## MnS2 [P-3m1]
r²SCAN+rVV10 results
remark: without LO-TO splitting
highest optical phonon frequency at Γ: 385 cm⁻¹
expt.: MnS2 (pyrite, Pa-3): highest zone-centre phonon = 480 cm⁻¹ (powder, Raman scattering in diamond anvil cell)